Calculated properties

Within HSE, matlockite (ClFPb) is found to have a computed direct gap E_g^dir of 4.59 eV. As measured, it has a band gap of 5.2 eV (single crystal, reflection spectroscopy). tetragonal As2Co2Sr (I4/mmm, No. 139) was studied in r²SCAN, where its heat of formation equals -0.6 eV/atom. Cd2Ru2O7 (Fd-3m) was studied in r²SCAN, where its site magnetic moment (max.) equals 1.34 Bohr magnetons, its saturation magnetic polarisation J_s equals 0.00 T and its energy by which FM order is favored over the best competing order equals -129 meV per magnetic atom. Within r²SCAN, PtAu15 (P-6m2) is found to have an average volume per atom of 17 Å³/atom. Within HSE, cubic BaH6Li2Sr (Fm-3m, No. 225) is found to have a computed direct gap E_g^dir of 3.07 eV, a calculated density of 3.44 g cm⁻³ and an energy above the convex hull of competing phases of 7 meV per atom. Within r2SCAN+DMFT on the frontier bands at 600 K, GdFeO3-type O3VY (bands: r2scan, kelvin: 600) is found to have an instantaneous on-site magnetic moment along a single axis from dynamical mean-field theory applied to the frontier bands of 1.99 Bohr magnetons. a (11-20)-oriented hexagonal Se4Ti3 surface (P63/m, No. 176) was studied in r²SCAN, where its γ_surf equals 0.6 J/m2. Within r²SCAN, tetragonal FeLiP (P4/nmm, No. 129) is found to have a calculated density of 3.71 g cm⁻³, an energy above the convex hull of competing phases of -35 meV per atom, an energy of cohesion of 3.81 eV/atom and a total density of states (TDOS) at E_F of 0.11 per eV per atom. tetragonal AsSbU (P4/nmm, No. 129) was studied in r2SCAN+rVV10, where its heat of formation equals -0.8 eV/atom. Within r²SCAN, tetragonal Ni2SnTb2 (P4/mbm, No. 127) is found to have an average volume per atom of 20 Å³/atom. The (21-31) surface of Mg2RhCu3 (R-3m) was studied in r²SCAN, where its work function equals 4.0 eV. Within the study of a defect (r2SCAN, against HSE06's band edges), interstitial S in ZnHfN2 (P3m1) is found to have a ΔH_f of the defect at E_F = E_VBM + E_g/2 in its most favorable growth limit of 5.11 eV and a formation energy of the interstitial with the Fermi level at midgap, referenced to the pure element of 3.15 eV. Within r²SCAN, orthorhombic AlBTa (Cmcm, No. 63) is found to have an average volume per atom of 12 Å³/atom. Within GGA-PBEsol, a (001)-oriented tetragonal GeNi5P surface (P4/mmm, No. 123) (no spin) is found to have a γ_surf of 2.0 J/m2. tetragonal BaSe3 (P-421m, No. 113) was studied in r2SCAN+rVV10, where its calculated density equals 5.49 g cm⁻³, its energy above the convex hull of competing phases equals -42 meV per atom and its energy of cohesion equals 3.84 eV/atom. Experiment gives it a density of 5.52 g/cm³ (BaS3 type, X-ray powder diffraction). tetragonal CoMg30O32V (P4/mmm, No. 123) was studied in r2SCAN+U, where its modulus of elasticity in shear equals 131 GPa and its Young's modulus equals 313 GPa.